Calculated properties

compound; space group; method; remark; formation energy [eV/atom]; experiment
intermetallic ZnPd₂Ag; Fm-3m, no. 225; AM05; -; -0.31; -
intermetallic Y₃In₄Al₂; C2/m, no. 12; r2SCAN+SOC; -; -0.55; -
zirconium nickel silicide (Zr₂Ni₃Si₄); P-3m1, no. 164; HSE06 hybrid DFT; doubtful: it includes the strain energy of another functional's geometry; -0.44; -
intermetallic Ni₃AuInBi; P-6m2, no. 187; DFT-LDA; -; 0.25; -
barium selenide (Ba₂Se₃); P-1, no. 2; RPA@r2SCAN; doubtful: it includes the strain energy of another functional's geometry; -1.84; -
silver nickel iodide (AgNiI₄); C2, no. 5; DFT (PBEsol); -; -0.25; -
Nb5WC3N3; P3m1; HSE06 hybrid DFT; doubtful: it includes the strain energy of another functional's geometry; -0.75; -
wurtzite-stannite Cu₂ZnSnS₄; -; SCAN+rVV10; doubtful: it includes the strain energy of another functional's geometry; -0.58; Cu2ZnSnS4 (I-4): formation enthalpy = -468 kJ/mol, or -0.606 eV per atom (at 298 K, by reaction calorimetry from simple sulphides)
LiCuHgSnTe₄; I-4, no. 82; SevenNet-0 (machine-learned potential); -; -0.35; -
BiSbSe₃; P2₁/m, no. 11; DFT (PBEsol); -; -0.28; -
intermetallic Ni₃Zn; I4/mmm, no. 139; SevenNet-l3i5 (machine-learned potential); -; -0.13; -
intermetallic MnNi₁₅; Pm-3m, no. 221; SevenNet-l3i5 (machine-learned potential); -; 0.05; -